spinel Mg2SiO4 | r²SCAN, harmonic | lowest optical phonon at Γ (negative if imaginary) by r2SCAN 209 cm⁻¹ | highest phonon at Γ without the LO shift by r2SCAN 833 cm⁻¹ | lowest phonon among the waves that double the cell (negative if imaginary) by r2SCAN 188 cm⁻¹ | most imaginary phonon (negative, or 0 if there is none) by r2SCAN 0 cm⁻¹ | top of the phonon spectrum by r2SCAN 976 cm⁻¹ | mean phonon frequency by r2SCAN 481 cm⁻¹; vs experiment: highest zone-centre phonon 834 cm⁻¹ (Raman)